Simulation summary

Q: What does PBE give for rock-salt SiC [Fm-3m] (+2% biaxial strain in the (001) plane)?
A: The density of states within about 0.2 eV of the Fermi level is 0.152 states/eV per atom, the mean Fermi velocity is 5.050 10⁵ m/s, the energy relative to the unstrained cell is 8.003 meV/atom and the mean in-plane stress, positive in tension is 7.658 GPa.

Task: estimate the PBEsol result for Ba3 P1 [P6_3/mcm] (at p = 4 GPa).
Answer: density of states within about 0.2 eV of the Fermi level 0.841 states/eV per atom

Task: estimate the PBE result for Co1 Mn2 O3 [P-3m1].
Answer: largest spin moment on one atom 3.998 μB

Task: estimate the B3PW91 result for Si3Ge5 [P-43m].
Answer: theoretical band gap 1.43 eV

Q: What does PBEsol give for ordered PbS0.5Se0.5 [R-3m]?
A: The volume is 26.9 Å³/atom.

Task: estimate the LDA result for ZrTiSiGe [Pm] (at 12 GPa).
Answer: longest distance from Si to its first shell of neighbours 2.837 Å and change in volume -6.644 %

Task: estimate the PET-OMat-S (machine-learned potential) result for CsCl-type NiBe.
Answer: bulk modulus 185 GPa

Q: What does PBE give for C1 N1 Nb1 Ta1 [P-6] ((11-20) in-plane biaxial strain of -0.75%)?
A: The theoretical band gap is 0.00 eV.

Task: estimate the PET-OMat-S (machine-learned potential) result for InGaAl2P4 [P3m1] (remark: without LO-TO splitting).
Answer: top optical phonon 433 cm-1

Q: What does PBEsol give for C2 N1 Nb1 Ti2 [I4mm] (cell parameters taken from Ti2VC2N)?
A: The mean distance to the nearest neighbour is 2.066 Å and the mean distance from the Nb site to its 6 nearest neighbours is 2.115 Å.

Task: estimate the PBE0 result for Fe2 O6 Pb1 Ti1 [R3].
Answer: theoretical band gap 3.22 eV

Q: What does PBEsol give for Ir1 Ru5 [P-6m2]?
A: The volume is 13.4 Å³/atom.

Task: estimate the PBE result for O4 Si1 Zr1 [Fmmm].
Answer: volume 24.2 Å³/atom
In the lab, O4 Si1 Zr1 (I41/amd) shows a volume of 10.95 Å³/atom (diffraction).

Task: estimate the PBEsol result for ordered Al0.8Ga0.2N [R3m] ((0001) in-plane biaxial strain of +0.8%).
Answer: strain normal to the (0001) plane -0.306 %

Task: estimate the GFN1-xTB (tight binding) result for MoW3S6Se2 [Cm] (+1.6% uniaxial strain along [001]) (remark: doubtful).
Answer: mean electron mass 1.00 m_e

Q: What does r2SCAN give for cubic perovskite CaSnO3 [Pm-3m] (remark: without LO-TO splitting)?
A: The top optical phonon is 764 cm-1.

Q: What does PET-MAD-S 1.6 (machine-learned potential) give for ordered W5Ge0.5Si2.5 [Fmm2] (+3.6% uniaxial deformation along [010])?
A: The volume is 14.6 Å³/atom.

Task: estimate the AM05 result for O2 V1 [Fm-3m] (remark: doubtful: it includes the strain energy of another functional's geometry).
Answer: energy of formation -2.03 eV/atom
Experiment gives V2O4 (alpha, P21/c) a formation enthalpy of -1427.2 kJ/mol (298 K).

Task: estimate the LDA result for N3 Nb1 Ta2 [R32].
Answer: bulk modulus 372 GPa

Task: estimate the r2SCAN result for ThFe2 [Fd-3m] (spins ferromagnetic).
Answer: density of states within about 0.2 eV of the Fermi level 1.035 states/eV per atom, spin polarisation near the Fermi level -48.60 % and largest spin moment on one atom 2.284 μB

Task: estimate the revTPSS result for WCoNiSi6 [I4mm] (at 6 GPa).
Answer: density of states within about 0.2 eV of the Fermi level 0.264 states/eV per atom

Q: What does PET-MAD-S 1.6 (machine-learned potential) give for Ga1 In1 Se3 [P6_3/mmc]?
A: The bulk modulus is 63 GPa.

Task: estimate the PBEsol result for CdZnWO4 [Pmc21].
Answer: energy of formation -1.43 eV/atom

Q: What does PBEsol give for HfTaC2 [R-3m] (remark: doubtful)?
A: The lattice constant c is 15.69 Å.